Calculated properties

When SbSCl in Pnma is calculated with HSE06+D3, the theoretical direct gap E<sub>g</sub>^dir is 2.45 eV, the ρ<sub>calc</sub> is 4.38 g/cm^3 and the energy above the convex hull of competing phases is -9 meV per atom. We ran DFT-r2SCAN on SbBO<sub>4</sub> in I-4 and found that its electron effective mass is 0.62 mₑ. When Cd3AsSeCl in Cm is calculated with DFT-r2SCAN, the formation energy is -0.64 eV atom⁻¹. We ran r²SCAN+rVV10 on zinc diarsenide in I4<sub>1</sub>/amd and found that its formation energy is -0.12 eV atom⁻¹. Measurements on ZnAs2 (P21/c) find a formation enthalpy of -73.61 kJ/mol (emf of a molten-salt cell).